ZnCdSi₂SbP₃ [No. 1], P = 4 GPa by MACE-MPA-0 (machine-learned potential) => lowest optical phonon at the zone centre (negative if imaginary) 55.53 cm⁻¹
Al₃GaN₂Sb₂ [No. 35] by r2SCAN+D3(BJ)+SOC => volume 18.5 Å³/atom
Cu2Sn [Fd-3m] by DFT-r2SCAN => volume 15.3 Å³/atom
PdFeP [No. 129] by SevenNet-l3i5 (machine-learned potential) (remark: without LO-TO splitting) => highest zone-center phonon frequency 412 cm-1
CdTaHf [No. 129] by LAK => volume 21.5 Å³/atom
SrTeO4 [R-3m] by PBEsol+U => mean electronic relative permittivity 6.493, long-wavelength refractive index (mean over directions) 2.548
FeS [No. 129] by PBEsol+DMFT => largest lasting moment of a d shell in the paramagnet 0.260 μB, largest instantaneous moment of a d shell 1.804 μB, mass enhancement of the quasiparticles 1.449
MgHg₂PbTe₃S [No. 1] by DFT-PBEsol => volume 31.6 Å³/atom
rhombohedral perovskite AlLaO₃, +1.6% equibiaxial strain in (101̄0) by DFT (LDA) => calculated band gap 3.67 eV; vs experimental value: unstrained AlLaO3 (R-3c): band gap = 5.6 eV (single crystal, optical measurement)
CrGaNb2O8 [C2/m] by DFT-HSE06 => net magnetic moment 0.25 μB/atom
BiCuSrSe₃ [No. 11] by DFT-r2SCAN => mean electron effective mass 0.29 m_e
Ga₄PAs₂Sb [No. 115] by DFT-HSE06 => formation energy -0.39 eV/atom
ordered In₀.₄Ga₀.₆N [No. 119] by PET-MAD-S 1.6+D3(BJ) (machine-learned potential) => shear modulus (Hill average) 82.52 GPa, Young's modulus (Hill average) 213.1 GPa, elastic constant C11 310.2 GPa, elastic constant C12 59.72 GPa, elastic constant C13 138.4 GPa, elastic constant C33 239.2 GPa
Li₂H₆PtO₆ [No. 147], -2.25% biaxial strain in (0001), no Poisson relaxation by r2SCAN+D3(BJ) (remark: without LO-TO splitting) => highest zone-center phonon frequency 3554 cm-1
LiVTe2 [P63/mmc], +2% biaxial strain in the (0001) plane by DFT-HSE06 => lowest optical phonon at the zone centre (negative if imaginary) 37.00 cm⁻¹
BiGa₄Sb₃ [No. 107] by rVV10 => elastic constant C33 26.29 GPa, elastic constant C44 12.27 GPa, Poisson's ratio (Hill average) 0.372, longitudinal speed of sound in a polycrystal 2.555 km/s, transverse speed of sound in a polycrystal 1.155 km/s, elastic Debye temperature 128.7 K
YBi2O4Br [P4/mmm] by PBE0-1/3+SOC => calculated band gap 3.28 eV
VGe2 [I4/mmm] by DFT (LDA) (remark: without LO-TO splitting) => highest zone-center phonon frequency 249 cm-1
RhIr₅ [No. 123] by rSCAN => density of states within about 0.2 eV of the Fermi level 0.940 states/eV per atom
GaInSc₄N₂ [No. 187] by PET-OMat-S (machine-learned potential) => shear modulus (Hill average) 65.18 GPa, Young's modulus (Hill average) 159.0 GPa, elastic constant C11 193.8 GPa, elastic constant C12 62.90 GPa, elastic constant C13 40.59 GPa, elastic constant C33 177.4 GPa
Mo₂W₂S₇Se [No. 156], +1.5% biaxial strain in (0001), no Poisson relaxation by HSE06+D3(BJ) => lowest optical phonon at the zone centre (negative if imaginary) 22.44 cm⁻¹
Al₄In₂P₃As₃ [No. 156], keeping the Ga₂Al₄P₃As₃ lattice by r2SCANh => calculated band gap 2.16 eV
K₃HCl₂ [No. 164] by DFT-PBEsol => bulk modulus 16 GPa
Cd₃Mg₂SeTe₄ [No. 160] by DFT-PBEsol => mean electron effective mass 0.09 m_e
GaPtBa [No. 129] by optB88-vdW => density of states within about 0.2 eV of the Fermi level 0.740 states/eV per atom
MoPt2-type Ni₂V by HSE12s => calculated band gap 0.00 eV
VNbTa [No. 74] by PET-OMAD-S (machine-learned potential) => formation energy 0.07 eV/atom
HgCd₃S₃Te [No. 25] by Stillinger-Weber (force field) => lowest optical phonon at the zone centre (negative if imaginary) 55.78 cm⁻¹
CdZnMg₂S₄ [No. 82] by DFT-PBEsol => elastic Debye temperature 298.2 K
PtMg [No. 123] by r2SCAN-L => volume 15.6 Å³/atom
KMg2BO3Br2 [R32] by DFT-r2SCAN => static dielectric constant 4.2
Al3BP3Sb [Amm2] by PET-MAD-S 1.6 (machine-learned potential) (remark: without LO-TO splitting) => highest zone-center phonon frequency 578 cm-1